Simulation summary

1. In$_3$N$_2$As in Imm2: PET-OMAD-S (machine-learned potential) average volume per atom 19 A^3/atom
2. CoRuSi$_4$ in P4/mmm: MACE-MPA-0 (machine-learned potential) average volume per atom 14 A^3/atom
3. TiCo in R-3m: MEAM (force field) average volume per atom 13 A^3/atom
4. GeSiCSn in P3m1: DFT-PBEsol average volume per atom 18 A^3/atom
5. W$_2$B in I4/mcm: DFT-PBEsol average volume per atom 12 A^3/atom; vs experiment: volume = 12.26 Å³/atom (diffraction)
6. ordered Ge$_{0.375}$Si$_{0.625}$ in Amm2: DFT-PBEsol average volume per atom 21 A^3/atom
7. K2NaLiAu4S4 in Imm2: MACE-MPA-0 (machine-learned potential) (remark: doubtful: it relaxed to a cell whose proportions differ from the given one's by over 8%) average volume per atom 28 A^3/atom
8. Ta12GaGe3 in Fm-3: DFT-PBE average volume per atom 17 A^3/atom
9. InBi in F-43m: DFT-PBE average volume per atom 40 A^3/atom; vs experiment: InBi (P4/nmm): volume = 29.88 Å³/atom (diffraction)
10. FeCoB in Fmmm: MACE-MPA-0 (machine-learned potential) average volume per atom 9 A^3/atom
11. TiV3O8 in P2/m: PET-OMat-S (machine-learned potential) average volume per atom 10 A^3/atom
12. wurtzite CdO: DFT-r2SCAN average volume per atom 16 A^3/atom; vs experiment: CdO (Fm-3m): volume = 12.94 Å³/atom (diffraction)
13. Ca$_2$As in I4/mmm: DFT-PBE average volume per atom 28 A^3/atom
14. RbSrCl3 in P4/mbm: PET-MAD-S 1.6 (machine-learned potential) average volume per atom 34 A^3/atom
15. 2H-SnS$_2$: PBEsol+D3(BJ) average volume per atom 21 A^3/atom
16. CoIr$_3$ in Pm-3m: DFT-PBEsol average volume per atom 13 A^3/atom
17. 2H-ScCuO$_2$ in P6$_3$/mmc: PET-MAD-S 1.6 (machine-learned potential) average volume per atom 13 A^3/atom; vs experiment: volume = 12.78 Å³/atom (11 K, diffraction)
18. InGaAlN3 in P3m1: DFT-PBE average volume per atom 13 A^3/atom
19. RuCuAl$_4$ in P4/nmm: DFT-PBE average volume per atom 17 A^3/atom
20. PbCdSSe in P3m1: DFT-r2SCAN average volume per atom 25 A^3/atom
21. ordered AlP$_{0.5}$As$_{0.5}$ in R3m: MACE-MPA-0 (machine-learned potential) average volume per atom 22 A^3/atom
22. Zr4Co4Bi3Sb in P-43m: DFT-PBE average volume per atom 20 A^3/atom
23. AsNbO$_4$ in Pmn2$_1$: MACE-MPA-0+D3(BJ) (machine-learned potential) average volume per atom 15 A^3/atom
24. D019 MoCo$_3$ in P6$_3$/mmc: DFT-PBE average volume per atom 12 A^3/atom; vs experiment: volume = 11.69 Å³/atom (diffraction)
25. cubic perovskite PbSnO$_3$ in Pm-3m: DFT-PBEsol average volume per atom 14 A^3/atom; vs experiment: PbSnO3 (Fd-3m): volume = 15.39 Å³/atom (diffraction)
26. VSSe in P63mc: DFT (LDA) average volume per atom 17 A^3/atom
27. Mg$_2$SnZn$_3$S$_3$Se$_3$ in P31m: PBE+D3(BJ) average volume per atom 24 A^3/atom
28. InBiTaSbO$_8$ in Cm: DFT-PBEsol average volume per atom 14 A^3/atom
29. ordered CaAs$_{2.5}$P$_{0.5}$ in Cm: DFT-PBEsol average volume per atom 22 A^3/atom
30. Ga2TeSe in P-6m2: PET-OMat-S+D3(BJ) (machine-learned potential) average volume per atom 27 A^3/atom
31. ordered Si$_{0.875}$Ge$_{0.125}$ in P-43m: DFT-PBEsol average volume per atom 20 A^3/atom
32. reidite (ZrSiO$_4$): SevenNet-l3i5 (machine-learned potential) average volume per atom 10 A^3/atom; vs experiment: volume = 9.81 Å³/atom (diffraction)